DFT results

Task: estimate the DFT (r2SCAN) result for Al3N2As [P6_3mc].
Answer: volume 13.8 Å³/atom

Q: What does PBEsol+SOC give for ScHfZr2 [P4/mmm]?
A: The volume is 22.1 Å³/atom.

Q: What does hybrid DFT (HSE06) give for YCuSi [P4/nmm]?
A: The volume is 18.5 Å³/atom.
Experimentally, YCuSi (P63/mmc) has a volume of 18.49 Å³/atom (diffraction).

Task: estimate the MACE-MPA-0 (machine-learned potential) result for BaAu2Ni [R-3m].
Answer: volume 24.9 Å³/atom

Task: estimate the mBEEF result for MgCdZn2S4 [P-42m] (-2% biaxial strain in the (001) plane).
Answer: volume 21.7 Å³/atom

Q: What does MACE-MPA-0 (machine-learned potential) give for CsRbIn2O4 [I-4]?
A: The volume is 21.2 Å³/atom.

Q: What does PET-MAD-S 1.6 (machine-learned potential) give for ZrPdCu [I4mm]?
A: The volume is 16.4 Å³/atom.

Q: What does PET-OMat-S (machine-learned potential) give for Mg4PdAl [I422]?
A: The volume is 19.9 Å³/atom.

Task: estimate the r2SCAN+D3(BJ) result for NSe2 [Im-3].
Answer: volume 23.2 Å³/atom

Task: estimate the optB86b-vdW result for MgY3N [Pm-3m] (-3% equibiaxial strain in (001)).
Answer: volume 21.8 Å³/atom

Q: What does hybrid DFT (HSE06) give for Cs2LiSb [F-43m]?
A: The volume is 38.9 Å³/atom.

Task: estimate the DFT-LDA result for ZrPtGe2 [P4/nmm].
Answer: volume 16.7 Å³/atom

Task: estimate the r2SCAN+D3(BJ) result for As2OSeS [P1] (-1.6% equibiaxial strain in (010)).
Answer: volume 21.0 Å³/atom

Task: estimate the DFT-LDA result for BaLiSn [P63/mmc].
Answer: volume 30.1 Å³/atom

Task: estimate the hybrid DFT (HSE06) result for NiPd5 [Cmmm].
Answer: volume 14.6 Å³/atom

Q: What does rVV10 give for BaI2 [I4/mmm]?
A: The volume is 47.3 Å³/atom.
In experiments on BaI2 (Pnma), the volume is 42.18 Å³/atom (diffraction).

Task: estimate the r2SCAN+SOC result for Au6In [C2/m].
Answer: volume 17.8 Å³/atom

Q: What does hybrid DFT (HSE06) give for Ta4W3 [I4/mmm]?
A: The volume is 16.9 Å³/atom.

Task: estimate the hybrid DFT (HSE06) result for Sn3Ge5 [Pmm2].
Answer: volume 27.3 Å³/atom

Q: What does DFT (PBEsol) give for Na6In2As3P [Cm]?
A: The volume is 25.3 Å³/atom.

Q: What does MS-B86bl give for SrAuCuGe2 [I-4m2] (+0.75% biaxial strain in the (001) plane)?
A: The volume is 20.2 Å³/atom.

Task: estimate the BLYP+D3(BJ) result for Rb2NaInF6 [I4/m] (+1.2% equibiaxial strain in (110)).
Answer: volume 17.1 Å³/atom

Q: What does DFT-LDA give for Zr3S4Te2 [P-3m1]?
A: The volume is 23.4 Å³/atom.

Task: estimate the DFT (PBEsol) result for Al4PAs2Sb [R3m].
Answer: volume 23.8 Å³/atom

Q: What does DFT (r2SCAN) give for Pb5SnS5Te [P3m1]?
A: The volume is 29.1 Å³/atom.

Q: What does DFT (PBEsol) give for Pb2CdSnTe4 [R3m] (+1% uniaxial strain along [0001])?
A: The volume is 31.2 Å³/atom.

Q: What does HISS give for AgAlSnS4 [I-4]?
A: The volume is 24.2 Å³/atom.

Q: What does BLYP give for Li6YLuAs4 [C2/m]?
A: The volume is 18.0 Å³/atom.

Task: estimate the MACE-MPA-0 (machine-learned potential) result for Ga5NAs4 [I-4].
Answer: volume 20.8 Å³/atom

Task: estimate the optB86b-vdW result for SnGeSeTe [Pmc21].
Answer: volume 27.7 Å³/atom

Q: What does hybrid DFT (HSE06) give for Cu2GeS2Te [Imm2] (P = 12 GPa)?
A: The volume is 18.6 Å³/atom.

Task: estimate the DFT (r2SCAN) result for AgCuS [Cmcm].
Answer: volume 18.3 Å³/atom
In experiments on it, the volume is 18.00 Å³/atom (diffraction).